{"compound": "ordered Mg₀.₅Zn₀.₅O", "space_group": "P3m1", "system": "+1% biaxial strain in the (0001) plane", "method": "GGA-PBE", "atomic volume [Å³ per atom]": 12.4}
{"compound": "ZnCr2O4", "space_group": "Fd-3m", "system": "+2.4% biaxial strain in the (001) plane, other dimensions held", "method": "LDA+U", "remark": "not the ground state; doubtful: it includes the strain energy of another functional's geometry", "strain energy per atom [meV per atom]": 20.18}
{"compound": "BP", "space_group": "P-6m2", "system": "started as WC type", "method": "MACE-MPA-0 (machine-learned potential)", "remark": "doubtful: it includes the strain energy of another functional's geometry", "E_f [eV/atom]": 1.04, "experiment": "BP (F-43m): formation enthalpy -0.598 eV per atom (give or take 0.024, from β-rhombohedral boron and white phosphorus, at 298 K, by fluorine combustion calorimetry)"}
{"compound": "calcite-type CrBO₃", "method": "r²SCAN", "unit-cell parameter a [Å]": 4.587, "unit-cell parameter c [Å]": 14.28, "crystallographic density Dx [g/cc]": 4.243, "mean NN distance [Å]": 1.503, "experiment": "a = 4.573, c = 14.23 Å (diffraction)"}
{"compound": "bayerite H3AlO3", "space_group": "P21/c", "system": "-1% biaxial strain in the (100) plane", "method": "PBE+D3(BJ)", "distance from O to its farthest first-shell neighbor [Å]": 0.990, "strain along the (100) plane normal [%]": 0.078}
{"compound": "Al2 As1 N1", "space_group": "Cm", "method": "optB88-vdW", "mean density of states in a window of roughly ±0.2 eV centred on EF [states/eV per atom]": 0.032}
{"compound": "rutile-type ZrO2", "space_group": "P42/mnm", "method": "PET-OMAD-S (machine-learned potential)", "relative energy vs. the P42/nmc polymorph [meV per atom]": 51.67}
{"compound": "chalcopyrite ZnSiAs₂", "system": "-1% biaxial strain in the (100) plane", "method": "PBEsol+U", "electron effective mass m* [m_e]": 0.34}
{"compound": "ordered Ge₀.₈₇₅Sn₀.₁₂₅", "space_group": "P3m1", "system": "-1.5% biaxial strain in the (0001) plane", "method": "GGA-PBE", "strain energy per atom [meV per atom]": 5.115, "mean biaxial stress (tension positive) [GPa]": -2.145}
{"compound": "Al6 As2 P1 Sb3", "space_group": "P31m", "method": "GGA-PBE", "unit-cell parameter a [Å]": 7.250, "unit-cell parameter c [Å]": 6.907, "crystallographic density Dx [g/cc]": 3.740, "mean NN distance [Å]": 2.502}
{"compound": "Ba1 Mg2 Pb2", "space_group": "P4/nmm", "system": "+1.5% biaxial strain in the (001) plane, other dimensions held", "method": "TPSS", "remark": "doubtful", "mean density of states in a window of roughly ±0.2 eV centred on EF [states/eV per atom]": 0.266}
{"compound": "Al1 In5 P6", "space_group": "Cm", "method": "AM05", "harmonic average of the effective mass of holes over crystal directions [m_e]": 0.169}
{"compound": "Ba1 O1 Se1 Sr1", "space_group": "P4/mmm", "system": "on the lattice of BaSrOS", "method": "HSE06@PBE", "calculated smallest direct gap [eV]": 3.155}
{"compound": "Se1 Te1 V1", "system": "ultrathin sheet, -0.5% biaxial strain in its plane", "method": "GGA-PBEsol", "net magnetic moment μ [μB/atom]": 0.33}
{"compound": "Ag1 Br1 In1 P1", "space_group": "P2/m", "system": "at 1.5 GPa", "method": "GGA-PBEsol", "distance from Br to its farthest first-shell neighbor [Å]": 3.080, "ΔV/V [%]": -2.480}
{"compound": "Co1 Mn1 O6 Sb1", "space_group": "P4₂nm", "method": "PBE+U", "maximum spin magnetic moment on a single atom [μ_B]": 3.240}
{"compound": "CuPt-ordered GaAlAs2", "space_group": "R3m", "system": "at 0.5 GPa", "method": "GLLB-SC", "calculated band-gap energy [eV]": 1.34}
{"compound": "Mg5 O6 Zn1", "space_group": "P2/m", "system": "+2.25% shear strain between [001] and [100]", "method": "r²SCAN", "calculated smallest direct gap [eV]": 4.337}
{"compound": "Fe2 Mn1 Ni3", "space_group": "Pmmm", "method": "GGA-PBE", "calculated band-gap energy [eV]": 0.00}
{"compound": "Co1 O6 Sr2 V1", "space_group": "Cm", "method": "PBE+U", "maximum spin magnetic moment on a single atom [μ_B]": 3.030}
{"compound": "Ge2BiSbSe5", "space_group": "R3m", "method": "vdW-DF-cx", "remark": "doubtful: the gap is so narrow that the bands may be crossed or inverted", "calculated smallest direct gap [eV]": 0.367}
{"compound": "tetragonal SrTiO3", "space_group": "I4/mcm", "system": "-1.5% uniaxial strain along [001]", "method": "rigid-ion Morse (force field)", "remark": "doubtful", "atomic volume [Å³ per atom]": 12.0, "experiment": "unstrained SrTiO3 (I4/mcm): volume 11.84 Å³/atom (diffraction)"}
{"compound": "Ga1 Te8 V4", "space_group": "F4̄3m", "method": "DFT-LDA", "net magnetic moment μ [μB/atom]": 0.46}
{"compound": "wurtzite LiBr", "space_group": "P6₃mc", "method": "GGA-PBEsol", "atomic volume [Å³ per atom]": 24.5, "experiment": "LiBr (Fm-3m): volume 20.81 Å³/atom (diffraction)"}
{"compound": "ordered GdGe₀.₅Si₀.₅", "space_group": "Amm2", "system": "+1.6% biaxial strain in the (001) plane, other dimensions held", "method": "GGA-PBEsol", "calculated band-gap energy [eV]": 0.00}
{"compound": "beta-ErH₂", "space_group": "Fm3̄m", "method": "r²SCAN", "mean Fermi velocity ⟨vF⟩ [10⁵ m/s]": 0.552, "electron spin polarization in an energy window around EF [%]": -89.61, "maximum spin magnetic moment on a single atom [μ_B]": 2.623, "experiment": "ordered moment 2.75 μB (powder, for Er, 166Er Mössbauer hyperfine field)"}
{"compound": "wurtzite SiC", "system": "+1% biaxial strain in the (0001) plane", "method": "EDIP (force field)", "atomic volume [Å³ per atom]": 10.5, "experiment": "unstrained SiC (P63mc): volume 10.34 Å³/atom (diffraction)"}
{"compound": "Ag1 Al3 Cu3 Pt5", "space_group": "P2/m", "system": "-1% biaxial strain in the (100) plane", "method": "MACE-MPA-0 (machine-learned potential)", "strain energy per atom [meV per atom]": 2.555, "mean biaxial stress (tension positive) [GPa]": -2.892}
{"compound": "C1 Ca1 N2", "space_group": "R3̄m", "method": "GGA-PBE", "electron effective mass m* [m_e]": 0.62}
{"compound": "B3 O6 Y1", "space_group": "Ibam", "system": "-2.4% biaxial strain in the (100) plane", "method": "GGA-PBEsol", "electron effective mass m* [m_e]": 0.81}
{"compound": "beta-Bi₂Pd", "system": "-1.2% uniaxial strain along [110]", "method": "LDA (VWN)", "mean density of states in a window of roughly ±0.2 eV centred on EF [states/eV per atom]": 0.400, "mean Fermi velocity ⟨vF⟩ [10⁵ m/s]": 8.948}
{"compound": "HfZr3O8", "space_group": "P-4m2", "system": "+5.4% shear strain between [110] and [001]", "method": "HSE06@PBE", "calculated band-gap energy [eV]": 6.18}